Calculated properties

* Ba2Ti4O9F2 in C2/m: DFT-r2SCAN formation energy per atom -3.52 eV atom⁻¹
* LaCu2Zn9 in I4_1/amd: DFT-r2SCAN formation energy per atom -0.29 eV atom⁻¹
* AuCu3-type YSn3 in Pm-3m: DFT-r2SCAN formation energy per atom -0.40 eV atom⁻¹; vs experimental value: formation enthalpy = -209.2 kJ/mol, or -0.5421 eV/atom (calorimetry)
* Rb3IrF8 in P6_3mc: DFT-r2SCAN formation energy per atom -2.39 eV atom⁻¹
* ScPt4In3 in I4/mmm: DFT-r2SCAN formation energy per atom -0.75 eV atom⁻¹
* AgCuZrS3 in Cmcm: DFT-r2SCAN formation energy per atom -0.97 eV atom⁻¹
* CaEuU2O8 in R-3m: DFT-r2SCAN formation energy per atom -3.51 eV atom⁻¹
* PbMg(CO3)2 in R-3: DFT-r2SCAN formation energy per atom -1.85 eV atom⁻¹
* Ta3ReRu in P4/mmm: DFT-r2SCAN formation energy per atom -0.37 eV atom⁻¹
* Rb5V2S6 in C2/c: r²SCAN+rVV10 formation energy per atom -1.36 eV atom⁻¹
* Na2TbTmSe4 in P2/m: r²SCAN+rVV10 formation energy per atom -1.99 eV atom⁻¹
* PbLaO in P4/nmm: DFT-r2SCAN formation energy per atom -2.35 eV atom⁻¹